Rb2Mn4S5 [C2/m] / DFT-PBE / net magnetization: 0.00 μB per atom
magnesium niobium nitride MgNb2N4 [I41md] / DFT-r2SCAN / net magnetization: 0.00 μB per atom
barium bismuth hafnium oxide BaBi2HfO6 [R3] / r²SCANh / net magnetization: 0.00 μB per atom
Li2AgAsSe4 [I-4] / DFT-r2SCAN / net magnetization: 0.00 μB per atom
intermetallic Zr5Nb3Cd2Al4 [Pmm2] / DFT-r2SCAN / net magnetization: 0.00 μB per atom
nickel manganese titanium oxide Ni3Mn2TiO8 [Cm] / r²SCAN+U / net magnetization: 0.14 μB per atom
osmium molybdenum chloride OsMoCl8 [P2] / r²SCAN+U / net magnetization: 0.00 μB per atom
rubidium radium tantalum oxide RbRa2Ta3O10 [Amm2] / DFT-HSE06 / net magnetization: 0.00 μB per atom
NdTeCl [Pnma] / DFT-PBE (remark: 4f moments left out) / net magnetization: 0.00 μB per atom
cesium holmium telluride Cs5HoTe4 [I41/amd] / DFT-PBE (remark: 4f moments left out) / net magnetization: 0.00 μB per atom
TlSbP2S6 [P21] / HSEsol / net magnetization: 0.00 μB per atom
lithium iodide [P63/mmc] / r²SCAN+rVV10 / net magnetization: 0.00 μB per atom
K2CuAuBr6 [P21/c] / DFT-r2SCAN / net magnetization: 0.00 μB per atom
barium zirconium oxide Ba3ZrO5 [Immm] / DFT-HSE06 / net magnetization: 0.00 μB per atom
VBO4 [C2221] / DFT-r2SCAN / net magnetization: 0.00 μB per atom
lutetium hafnium tantalum oxide Lu3Hf3TaO13 [R3] / r²SCANh / net magnetization: 0.00 μB per atom
RbLa3O4F2 [P-3m1] / DFT-HSE06 / net magnetization: 0.00 μB per atom
Y(OH)Se·2H2O [Amm2] / r²SCAN+rVV10 / net magnetization: 0.00 μB per atom
CaBe2(BO3)2 [P-1] / r²SCAN+rVV10 / net magnetization: 0.00 μB per atom
CuScS2 [P3m1] / r²SCANh / net magnetization: 0.00 μB per atom
cesium vanadium oxide Cs2VO3 [Cmcm] / r²SCAN+U / net magnetization: 0.00 μB per atom
GeRuO4 [I41md] / DFT-HSE06 / net magnetization: 0.00 μB per atom
intermetallic LiNi2Ga [I4/mmm] / DFT-PBE / net magnetization: 0.00 μB per atom
zirconium tantalum carbide Zr5Ta3C7 [Cm] / DFT-PBE / net magnetization: 0.00 μB per atom
intermetallic MgNi5 [F-43m] / DFT-r2SCAN / net magnetization: 0.45 μB per atom
cesium barium yttrium fluoride CsBaYF6 [R3] / DFT-HSE06 / net magnetization: 0.00 μB per atom
lithium scandium aluminum silicide LiSc2Al2Si2 [C2/m] / DFT-PBE / net magnetization: 0.00 μB per atom
iron dibromide [C2/m] / r²SCAN+U / net magnetization: 0.00 μB per atom; vs observed: FeBr2 (P-3m1): saturation moment per atom = 1.416 μB (in a saturating field, 4.2 K, magnetization above the metamagnetic transition at 3.15 T)
KYbSi2O6 [C2/c] / DFT-r2SCAN / net magnetization: 0.00 μB per atom
NaMn2CrO6 [C2/c] / PBE+U (remark: the magnetic order is undecided) / net magnetization: 0.90 μB per atom
SbAsO3 [R3] / r²SCAN+rVV10 / net magnetization: 0.00 μB per atom
CsB2F7 [P-1] / r²SCAN0 / net magnetization: 0.00 μB per atom